DFT results

Compound; Symmetry; experimental value; Functional; Result
Fe4 Li5 Na3 O12; No. 5; -; r²SCAN+U; "ρ_calc 3.82 g cm⁻³; decomposition energy (negative if stable) 35 meV per atom"
Be2 C1; No. 225; volume 6.77 Å³/atom (diffraction); HSE06+D3; volume per atom 6 Å³/atom
Al2 Cu2 Te5 Zn1; No. 5; -; r²SCAN; "ρ_calc 5.31 g cm⁻³; decomposition energy (negative if stable) 10 meV per atom; energy of cohesion 3.22 eV/atom"
Al4 Lu1 Ni1; No. 63; -; GGA-PBE; "ρ_calc 5.60 g cm⁻³; decomposition energy (negative if stable) -1 meV per atom; energy of cohesion 4.29 eV/atom; DOS at E_F 0.32 per eV per atom"